Computed values

Within r2SCANh, orthorhombic MgLi2GeO4 [#31] is found to have a calculated band gap of 5.69 eV. Experiment gives MgLi2GeO4 (Pmn21) a band gap of 5.47 eV (orthorhombic Pmn2_1, powder, 300 K, diffuse reflectance spectroscopy). orthorhombic NO2SbF6 [#65] was studied in HSE06, where its calculated band gap equals 5.76 eV. Within DD-r2SCANH with spin-orbit coupling, cubic Zn3MgS4 [#215] is found to have a calculated band gap of 4.24 eV. In the lab, Zn0.75Mg0.25S (alloy, P63mc) shows a band gap of 3.95 eV (film, 300 K, optical transmission). Within HSE06+D3, kesterite ZnCu2SiS4 [#82] is found to have a calculated band gap of 3.19 eV. Experiment gives ZnCu2SiS4 (orthorhombic, wurtzite-derived, Pmn21) a band gap of 3.04 eV. chalcopyrite CuBSe2 [#122] was studied in HSEsol, where its calculated band gap equals 2.26 eV. monoclinic La2SiN3 [#12] was studied in DD-RSH-CAM with spin-orbit coupling, where its calculated band gap equals 1.26 eV. Within HSE06, CsO3 [P21/c] is found to have a calculated band gap of 3.25 eV. orthorhombic WVTa [#74] was studied in r²SCAN, where its calculated band gap equals 0.00 eV. rhombohedral TbHI2 [#160] was studied in HSE06 (remark: 4f levels left out), where its calculated band gap equals 3.77 eV. Within GW (G0W0@r2SCAN), hexagonal LiCl [#186] is found to have a calculated band gap of 9.42 eV. Measurements on LiCl (NaCl structure, Fm-3m) find a band gap of 9.3 eV. Within HSE06+D3, tetragonal TlLiTe [#129] is found to have a calculated band gap of 1.19 eV. Within HSE06, orthorhombic ZrPbO3 [#38] is found to have a calculated band gap of 3.69 eV. trigonal V2Mg4O9 [#165] was studied in HSE06, where its calculated band gap equals 3.51 eV. monoclinic NbInO4 was studied in HSE06, where its calculated band gap equals 4.81 eV. Mn4FeGe [C2/m] (no spin) was studied in r²SCAN, where its calculated band gap equals 0.00 eV. Within HSE06, double perovskite In2MnNiO6 is found to have a calculated band gap of 3.15 eV. Within r2SCAN+D4, monoclinic Ge5Te6 [#12] is found to have a calculated band gap of 0.00 eV. ZnInPSe [R3m] was studied in HSE06, where its calculated band gap equals 1.72 eV. rhombohedral InGeTe3 [#148] was studied in HSE06, where its calculated band gap equals 1.00 eV. Within r²SCAN, triclinic PaMn3O6 [#1] is found to have a calculated band gap of 0.88 eV. orthorhombic AlGa2N3 [#44] was studied in HSE06, where its calculated band gap equals 3.83 eV. As measured, AlGa2N3 (alloy, P63mc) has a band gap of 4.09 eV (film, photoluminescence peak). Within HSE06+D3, orthorhombic AlLa3S6 [#36] is found to have a calculated band gap of 3.01 eV. Within r²SCAN, Ti2MoGe2 [P4/mbm] is found to have a calculated band gap of 0.00 eV. Within HSE06, rhombohedral Lu2GeI2 [#166] is found to have a calculated band gap of 0.62 eV.